{"compound": "beta-Li₃PO₄", "system": "+2.4% uniaxial strain along [001]", "lab value": "Li3PO4 (Pmn21): a = 6.13, c = 4.87 Å (powder X-ray diffraction, on the paper's own axes); unstrained Li3PO4 (lithiophosphate, Pmn21): density 2.46 g/cm³ (measured specific gravity)", "method": "PBE", "a [Å]": 6.112, "cell parameter along the b axis [Å]": 5.257, "lattice parameter c [Å]": 5.016, "density ρ [g/cm^3]": 2.386, "mean NN distance [Å]": 1.712, "distance from lithium to the closest atom in its first coordination shell [Å]": 1.949}
{"compound": "ordered Ta₀.₅Nb₀.₅C", "space_group": "No. 187", "method": "PBE", "N(E) within ~0.2 eV of EF [states/eV per atom]": 0.842, "avg. Fermi velocity vF [10⁵ m/s]": 3.280}
{"compound": "Th2Sb2SeS", "space_group": "P21/m", "system": "at 3 GPa", "method": "r²SCAN+rVV10", "calculated bandgap energy [eV]": 0.00}
{"compound": "Sn", "space_group": "No. 225", "lab value": "Sn (β (tetragonal), I41/amd): shear modulus 20.6 GPa, Young's modulus 44 GPa", "method": "PBEsol", "N(E) within ~0.2 eV of EF [states/eV per atom]": 0.531, "avg. Fermi velocity vF [10⁵ m/s]": 15.07, "modulus of rigidity (Hill average) [GPa]": 7.46, "Hill Young's modulus EH [GPa]": 21.40, "single-crystal elastic constant C11 [GPa]": 56.07, "single-crystal elastic constant C12 [GPa]": 53.58}